Computed values

crystal  symmetry  system  measured  functional  remark  result
Ca2HgBr6  C2/m  neutral Br vacancy (next to 1 Ca and 2 Hg), 27-atom cell, from the pure elements  -  r²SCAN+D4  doubtful: it includes the strain energy of another functional's geometry  defect formation enthalpy ΔHf 2.73 eV
orthorhombic BaMg5Ga2  Immm, No. 71  neutral Va_{Mg} (9-fold site), 32-atom cell, from the pure elements  -  PBEsol  doubtful  defect formation enthalpy ΔHf 1.34 eV
orthorhombic Ba5Se2S2Te  Immm, No. 71  -  -  B1WC  -  calculated energy band gap 2.67 eV
tetragonal Mn8Si  I4/mmm, No. 139  (1 1 0) facet, 15.6 Å film  -  PBEsol  doubtful  average nearest-neighbor distance 2.387 Å; film thickness t from the outermost nuclear positions 14.22 Å; smallest interatomic separation 2.346 Å
monoclinic Ca3Hg2As3P  Cm, No. 8  -  -  PET-OMAD-S (machine-learned potential)  -  GH 28.73 GPa; Young's modulus (Voigt–Reuss–Hill average) 72.62 GPa; max. Γ phonon freq. (computed cell) 226.1 cm-1; mixing enthalpy with respect to C2/m Ca3Hg2As4 and C2/m Ca3Hg2P4 8.439 meV/atom; Hill-averaged Poisson ratio 0.264; longitudinal wave speed cL in a polycrystal 3.761 km/s
hexagonal Ti4C2AsP  P-6m2, No. 187  (11-20) facet, 7.8 Å film  -  r2SCAN  -  average nearest-neighbor distance 2.179 Å; film thickness t from the outermost nuclear positions 7.116 Å; smallest interatomic separation 2.041 Å
ferroelectric LiTaO3  R3c  Ga substituting for Ta, 25% Ga  -  PBEsol  -  net spin magnetization integrated over the cell 2 μB; maximum site-projected spin moment 0.530 μB
Y4Ir2Pd  R-3m  (10-11) surface, 8.2 Å film  -  PBEsol  -  workfunction 2.80 eV
rhombohedral Mo6Ni7  R-3m, No. 166  (10-11) facet, 12.1 Å film  -  r2SCAN  -  DOS within ~0.2 eV of EF 1.209 states/eV per atom
hexagonal Yb5Si3  P6_3/mcm, No. 193  (10-11) facet, 7.1 Å film  -  HISS  doubtful: the cells may differ in a second way, such as a distortion that only some of them made, so their differences needn't come from the stated change  workfunction 3.27 eV
tetragonal Pt3Ag5  P4/mmm, No. 123  -  -  rMS-RPBEl  -  calculated energy band gap 0.00 eV
monoclinic MgGeO3  P2_1/m, No. 11  two-dimensional (2D) nanosheet, 1 layer  -  HSE06+D3  -  average nearest-neighbor distance 1.788 Å; vertical distance between the top and bottom atoms 6.303 Å; a-axis length 2.978 Å; unit cell dimension b 5.477 Å
Mo3Se3STe2  Cm  -  -  r²SCAN+rVV10  -  mass per unit volume 6.850 g/cm³; average nearest-neighbor distance 2.530 Å; a-axis length 13.57 Å; unit cell dimension b 3.363 Å; lattice constant c 10.20 Å; lattice angle β of the conventional cell 122.3 degrees
monoclinic AlAsSe3  C2/m, No. 12  I_{Se} (next to 2 Al and 1 As), 1 in 18  -  HSE06+D3(BJ)  doubtful: it includes the strain energy of another functional's geometry  ΔE_sub 0.90 eV
chalcopyrite MgSiAs2  -  Au_{Si}, 6.25% Au  undoped MgSiAs2 (I-42d): band gap 1.83 eV  PBEsol  -  calculated widest gap in the density of states around EF 0.472 eV; calculated energy separation between the highest filled and lowest empty states 0.000 eV
orthorhombic BaMg2Ga6  Immm, No. 71  -  -  r2SCAN  -  volume per atom 22.0 Å³/atom
orthorhombic TiCu2Ag2Al  Amm2, No. 38  -  -  PBEsol  -  volume per atom 14.4 Å³/atom
orthorhombic SrS3  Aea2, No. 41  (0 1 0) facet, 4.0 Å film  -  LDA  -  electron affinity 3.42 eV
orthorhombic Ca3Ga2Ge2  Immm, No. 71  neutral Ga_{i}, 35-atom cell, from the pure elements  -  LDA  doubtful: it includes the strain energy of another functional's geometry  defect formation enthalpy ΔHf 1.11 eV
MnPd4Pt  C2/m  -  -  BLYP  not the ground state  net magnetization 0.80 μB per atom
tetragonal Mg4ZrZn5  P4/mmm, No. 123  -  -  HSE06  -  calculated energy band gap 0.00 eV
monoclinic KCuH2  C2/m, No. 12  neutral Va_{Cu}, 32-atom cell  -  HSE06  doubtful: a missing or small moment may come from starting with too little spin, or none  calculated widest gap in the density of states around EF 1.958 eV; calculated energy separation between the highest filled and lowest empty states 0.000 eV; net spin magnetization integrated over the cell 0.000 μB; maximum site-projected spin moment 0.000 μB
orthorhombic V3C  Pnma, No. 62  -  -  r2SCAN  -  a-axis length 5.466 Å; unit cell dimension b 6.581 Å; lattice constant c 4.842 Å; mass per unit volume 6.286 g/cm³; average nearest-neighbor distance 2.127 Å; mean separation ⟨d⟩ between vanadium and its 2 closest neighbors 2.143 Å
cubic PtAg3  Pm-3m, No. 221  Ir_{Pt}, 1 in 8  -  r2SCAN  -  a-axis length 4.049 Å; doped-site bond distance d_avg, averaged over the 12 nearest neighbours 2.852 Å; ΔV_atom/V_atom -0.190 %
tetragonal Ti4MnAu3  P4/mmm, No. 123  neutral Au_{Ti} (13-fold site), 32-atom cell  -  PBEsol  doubtful  net spin magnetization integrated over the cell 4.73 μB; maximum site-projected spin moment 0.510 μB
TaNiAl2  -  (110) film, about 8 Å thick (on the ordered crystal's own axes)  -  HSE06  -  workfunction 4.42 eV
tetragonal V3W5  P4/mmm, No. 123  -  -  optPBE-vdW  -  DOS within ~0.4 eV of EF 0.605 states/eV per atom
trigonal TiMo3Se2Te6  P3m1, No. 156  neutral Va_{Se} (next to 3 Ti), 36-atom cell, from the pure elements  -  rVV10  doubtful: a reported test of magnetic order or of stability may not show what is said of it  defect formation enthalpy ΔHf 1.09 eV
tetragonal Pt4Pd4Bi  I4/mmm, No. 139  (1 0 0) facet, 4.2 Å film  -  r²SCAN+SOC  -  workfunction 4.87 eV
trigonal Y3Rh2NiIn3  P31m, No. 157  Lu_{Y}, 1 in 9  -  r2SCAN  -  a-axis length 7.503 Å; lattice constant c 3.792 Å; doped-site bond distance d_avg, averaged over the 11 nearest neighbours 3.103 Å; ΔV_atom/V_atom -0.511 %
monoclinic CsTi5Se8  C2/m, No. 12  As_{Se} (site 3 of 4), 1 in 16  -  r2SCAN  -  ΔE_sub 1.28 eV
trigonal ZrTa2Pt2Se10  P3m1, No. 156  neutral Va_{Ta} (site 2 of 2), 45-atom cell  -  vdW-DF2  -  DOS within ~0.4 eV of EF 0.332 states/eV per atom